We ran DFT-PBEsol on Ni7In2Si8O26 in No. 1 (compare: mixture) and found that its V_0 (PBEsol) is 10.11 A^3/atom, its PBEsol formation energy is -1.914 eV/atom and its largest magnetic moment on any atom in GGA-PBEsol is 1.56 μ_B.

When PdAs2 in Pa-3 (compare: elements) is calculated with DFT-PBEsol, the V_0 (PBEsol) is 17.85 A^3/atom and the PBEsol formation energy is -0.364 eV/atom. Measurements on it find a volume of 17.87 Å³/atom (diffraction).

When SrZrSe3 in No. 62 (compare: elements) is calculated with DFT-PBEsol, the V_0 (PBEsol) is 24.91 A^3/atom and the PBEsol formation energy is -1.633 eV/atom.

When LaNiSb in No. 194 (compare: mixture) is calculated with DFT-PBEsol, the V_0 (PBEsol) is 22.95 A^3/atom and the PBEsol formation energy is -0.882 eV/atom.

We ran DFT-PBEsol on Zr6Pt16Si7 in No. 225 (compare: mixture) and found that its V_0 (PBEsol) is 15.54 A^3/atom and its PBEsol formation energy is -1.020 eV/atom.

When CrO3 in No. 40 (compare: mixture) is calculated with DFT-PBEsol, the V_0 (PBEsol) is 16.00 A^3/atom and the PBEsol formation energy is -1.632 eV/atom. When CrO3 (Ama2) is measured, the volume is 14.71 Å³/atom (diffraction) and the formation enthalpy is -595 kJ/mol, or -1.54 eV/atom (298 K).

We ran DFT-PBEsol on Li2CdCl4 in P21/m (compare: mixture) and found that its V_0 (PBEsol) is 22.00 A^3/atom and its PBEsol formation energy is -1.533 eV/atom.

We ran DFT-PBEsol on Nb3CN2 in No. 193 (compare: mixture) and found that its V_0 (PBEsol) is 10.59 A^3/atom and its PBEsol formation energy is -1.081 eV/atom.

We ran DFT-PBEsol on Ca2NF in No. 141 (compare: mixture) and found that its V_0 (PBEsol) is 15.01 A^3/atom and its PBEsol formation energy is -2.109 eV/atom.

When Pd2Ga in I4/mmm (compare: structure) is calculated with DFT-PBEsol, the V_0 (PBEsol) is 14.27 A^3/atom and the PBEsol formation energy is -0.593 eV/atom. Experimentally, Pd2Ga (Pnma) has a volume of 14.54 Å³/atom (diffraction) and a formation enthalpy of -193 kJ/mol (give or take 0.021, by high-temperature direct synthesis calorimetry).

We ran DFT-PBEsol on LuCuSe2 in No. 14 (compare: mixture) and found that its V_0 (PBEsol) is 19.56 A^3/atom and its PBEsol formation energy is -1.150 eV/atom.

We ran DFT-PBEsol on MgZr2Ni2 in No. 127 (compare: mixture) and found that its V_0 (PBEsol) is 16.71 A^3/atom and its PBEsol formation energy is -0.388 eV/atom.

We ran DFT-PBEsol on GdTa4C5 in No. 166 (compare: mixture) and found that its V_0 (PBEsol) is 11.71 A^3/atom, its PBEsol formation energy is -0.610 eV/atom and its largest magnetic moment on any atom in GGA-PBEsol is 6.79 μ_B.

We ran DFT-PBEsol on HoNi2Ge2 in No. 139 (compare: elements) (remark: 4f levels left out) and found that its V_0 (PBEsol) is 15.46 A^3/atom and its PBEsol formation energy is -0.745 eV/atom.

When Heusler LuPt2In (compare: structure) is calculated with DFT-PBEsol, the V_0 (PBEsol) is 18.23 A^3/atom and the PBEsol formation energy is -0.913 eV/atom.